Calculated properties

orthorhombic Y3Co (0 0 1) (space group Pnma), 12.3 Å thick film
functional: PBEsol
work function: 3.37 eV

CsCl-type IrAl
functional: HSE06
density of states within about 0.4 eV of the Fermi level: 0.178 states/eV per atom

tetragonal CoNi2Cu (1 0 0) (space group I4/mmm), 3.5 Å thick film
functional: WC
net moment: 0.78 μB/atom

cubic TiAs (space group P213)
functional: HSE06
theoretical band gap: 0.00 eV
experiment: TiAs (P63/mmc): band gap 0 eV (metallic, no gap)

orthorhombic LuNi (0 1 0) (space group Pnma), 4.0 Å thick film
functional: MACE-MPA-0 (machine-learned potential)
surface energy: 1.16 J/m2

tetragonal Mg2CuInS4 (1 0 0) (space group I-42m), 11.2 Å thick film
functional: PBEsol+D3(BJ)
remark: doubtful: it includes the strain energy of another functional's geometry
surface energy: 1.46 J/m2

monoclinic Si2CGe (space group Pm), point defect Vac_Si^0 (site 3 of 8), periodic cell with 32 atoms
functional: PBEsol
remark: doubtful: it relaxed to a cell whose proportions differ from the given one's by over 8%
density of states within about 0.4 eV of the Fermi level: 0.187 states/eV per atom

HfNb2Si2, (100) slab, around 10 Å in thickness, indices relative to the ordered structure's axes, outermost Nb exchanged for Ta
functional: r2SCAN
work function: 4.35 eV

cubic Cu6InO8Cl (space group Fm-3m), point defect Vac_O^0, 32-atom cell, chemical potentials of the pure elements
functional: r2SCAN
defect formation energy: 2.41 eV

tetragonal Zr2NbSi2 (1 0 1) (space group P4/mbm), 11.4 Å thick film
functional: r2SCAN
surface energy: 2.49 J/m2

tetragonal CaAgF4 (space group I4/mcm), point defect Br_F, sublattice concentration 1/16
functional: AM05
remark: doubtful: it includes the strain energy of another functional's geometry
substitution energy: 2.78 eV

triclinic In7HgP4As4 (space group P1), close dopant pair
functional: PBEsol
remark: doubtful: the cell, or its vacuum, may be too small for this result
interaction energy of the pair (negative for attraction): 0.023 eV

Ca2Mg3Ir (space group P63/mmc), (10-10) surface, 10.2 Å film
functional: HSE06
remark: doubtful: it includes the strain energy of another functional's geometry
surface energy: 0.68 J/m2

tetragonal LaIrAuGa2 (space group P4/nmm)
functional: PBEsol
theoretical band gap: 0.00 eV

trigonal Au3Bi5Sb (space group P31m), point defect Vac_Bi^0 (3-fold site), periodic cell with 27 atoms
functional: PBEsol
mean outward shift of the defect site's first shell of neighbours: -0.011 Å
largest shift of a host atom: 0.159 Å

hexagonal PtAg5 (10-10) (space group P-62m), 8.5 Å thick film
functional: r2SCAN+SOC
density of states within about 0.2 eV of the Fermi level: 0.291 states/eV per atom

monoclinic InAl2NAs2 (0 1 0) (space group Cm), 5.6 Å thick film
functional: LDA
electron affinity: 4.58 eV

IrNiO4, (010) film, about 12 Å thick ({110} on the underlying tetragonal axes)
functional: PBEsol
lattice constant a: 3.055 Å
lattice constant b: 6.159 Å
mean distance to the nearest neighbour: 1.900 Å
height between the outermost atoms: 11.87 Å

hexagonal Sr2NiCuSb2 (space group P-6m2), point defect Vac_Ni^0, 24-atom cell, chemical potentials of the pure elements
functional: HSE06
remark: doubtful: it includes the strain energy of another functional's geometry
defect formation energy: 0.23 eV

trigonal Sc2Pt3Sn (10-10) (space group P-3m1), 11.9 Å thick film
functional: vdW-DF3-opt2
remark: doubtful: it includes the strain energy of another functional's geometry
surface energy: 1.37 J/m2

Cs2CrF6, (110) film, about 13 Å thick, with H for the outermost F
functional: PBEsol
remark: doubtful: the smearing may have much effect on the result
ionization energy: 5.04 eV

AgMnSe2 (space group P-3m1), (10-10) surface, 9.8 Å film
functional: r2SCAN
net moment: 1.00 μB/atom

orthorhombic MgFeAlO4 (space group Imma), point defect Fe_Mg^0, 28-atom cell, chemical potentials of the pure elements
functional: HSE06
remark: doubtful: it includes the strain energy of another functional's geometry
defect formation energy: 2.84 eV

hexagonal Pt2B (space group P63/mmc), point defect Mg_Pt, sublattice concentration 1/16
functional: PBEsol
density of states within about 0.4 eV of the Fermi level: 0.424 states/eV per atom

trigonal Mg2Ti4CN (space group P-3m1)
functional: HSE06
density of states within about 0.2 eV of the Fermi level: 0.433 states/eV per atom

trigonal CdZn3S2Te2 (space group P3m1)
functional: Stillinger-Weber (force field)
lowest optical phonon at the zone centre (negative if imaginary): 49.28 cm⁻¹

MgZrPdZn (space group F-43m), (110) surface, 9.2 Å film
functional: r2SCAN+SOC
density of states within about 0.2 eV of the Fermi level: 0.612 states/eV per atom

monoclinic NaLiV2Se3S (space group C2/m)
functional: MACE-MPA-0 (machine-learned potential)
energy of formation: -0.88 eV/atom

tetragonal YScSe2 (space group P4/mmm)
functional: HSE06
density of states within about 0.4 eV of the Fermi level: 0.510 states/eV per atom

tetragonal Cs3RbS2 (space group P-4m2), point defect Vac_Cs^0 (site 3 of 3), periodic cell with 24 atoms
functional: PBEsol
net spin moment of the cell: 0.989 μB
largest spin moment on one atom: 0.128 μB

monoclinic KGeF3 (1 0 0) (space group P21/m), 13.5 Å thick film
functional: PBEsol
surface energy: 0.15 J/m2

trigonal La3Bi2Te (11-20) (space group P-3m1), 9.2 Å thick film
functional: r2SCAN
density of states within about 0.2 eV of the Fermi level: 0.482 states/eV per atom